| Crystal | Symmetry | System | Method | Remark | Result | lab value |
|---|---|---|---|---|---|---|
| tetragonal Co2NbTaSi2 | P-4m2 | biaxial ε_∥ = +0.75%, (001) plane | r2SCAN | - | out-of-plane strain normal to (001) -0.515 % | - |
| zircon-type VLaO4 | - | - | r2SCAN | - | calculated E_g 3.41 eV | VLaO4 (monoclinic monazite, P21/c): band gap = 3.4 eV (powder, 300 K, diffuse reflectance) |
| tetragonal CrV7 | I4/mmm | biaxial ε_∥ = +3%, (001) plane | PET-MAD-S 1.6 (machine-learned potential) | without LO-TO splitting | top zone-centre optical mode 264 cm^-1 | - |
| tetragonal AgBSe2 | I-42d | - | OFR2 | - | E_f -0.12 eV per atom | - |
| orthorhombic AlCuPtIr | Pmmm | - | optB88-vdW | - | density of states within about 0.2 eV of the Fermi energy 0.418 states/eV per atom; Fermi-surface average of v_F 4.146 10⁵ m/s | - |
| orthorhombic Ga3In2BP6 | Pmm2 | - | PBEsol | - | K_0 86 GPa | - |
| cubic SnLiPd2 | Fm-3m | - | PBEsol | - | calculated E_g 0.00 eV | - |
| rhombohedral Cd3Mg2S5 | R-3m | biaxial ε_∥ = +2%, (10-10) plane | r2SCAN | - | a 3.769 Å; unit-cell edge length c 47.41 Å; ρ 4.588 g/cm³; average nearest-neighbor distance ⟨d_NN⟩ 2.654 Å; minimum first-shell coordination distance d_min of Mg 2.619 Å; longest Mg–neighbour distance in the first coordination sphere 2.673 Å | - |
| hexagonal GaIn2AlO6 | P-6m2 | - | PBEsol | - | static relative permittivity 11.7 | - |
| cubic Pd3V | Pm-3m | - | MS1 | - | atomic volume 14.4 A^3/atom | Pd3V (I4/mmm): volume = 14.34 Å³/atom (diffraction) |
| AlSb | F-43m | - | HSE06 | - | calculated E_g 1.78 eV | band gap = 1.6 eV (sphalerite, 298 K) |
| tetragonal In5AuS4Se4 | P-42m | - | HSE06 | - | calculated E_g 0.93 eV | - |
| tetragonal AuTa | P4/nmm | - | r2SCAN | - | min. optical phonon freq. at Γ (imag. as negative) 47.13 cm^-1 | - |
| cubic AlZnCuTi | F-43m | - | SevenNet-l3i5 (machine-learned potential) | - | K_0 118 GPa | - |
| tetragonal InAg2Ca | P4/mmm | - | vdW-DF-cx | without LO-TO splitting | top zone-centre optical mode 207 cm^-1 | - |
| tetragonal AlLiS2 | I-42d | - | G0W0+BSE | - | BSE refractive index at 589 nm 2.115 | - |
| tetragonal ZnPtIrTa | I-4m2 | - | HSE06 | - | stiffness matrix element C33 449.1 GPa; stiffness matrix element C44 113.8 GPa; Hill-averaged Poisson ratio 0.319; polycrystalline longitudinal elastic wave velocity v_l 4.793 km/s; transverse acoustic velocity v_T in polycrystalline form 2.470 km/s; θ_D from elastic constants 334.2 K | - |
| tetragonal Zn2Ni3Mo | P4/mmm | - | PET-OMat-S (machine-learned potential) | without LO-TO splitting | top zone-centre optical mode 250 cm^-1 | - |
| monoclinic Pb3Zn2BaS6 | C2/m | - | r2SCAN+SOC | - | atomic volume 25.7 A^3/atom | - |
| ReSeTe | P3m1 | on the lattice of CrSeTe | r2SCAN+rVV10 | - | magnetization M 0.47 μ_B/atom | - |
| tetragonal ScInB2P4 | I-42m | - | HSE06 | doubtful | hole effective mass m_h* harmonically averaged over directions 0.677 m₀ | - |
| tetragonal Ta2SrO6 | P4/mmm | - | PET-OMat-S (machine-learned potential) | - | atomic volume 14.0 A^3/atom | Ta2SrO6 (Pnma): volume = 13.12 Å³/atom (diffraction) |
| tetragonal Y3O4Br | P4/mmm | - | r2SCAN | without LO-TO splitting | top zone-centre optical mode 565 cm^-1 | - |
| rhombohedral Ga3WHf2 | R-3m | constrained to the Hf2WAl3 lattice | PBEsol | - | min. optical phonon freq. at Γ (imag. as negative) 66.53 cm^-1 | - |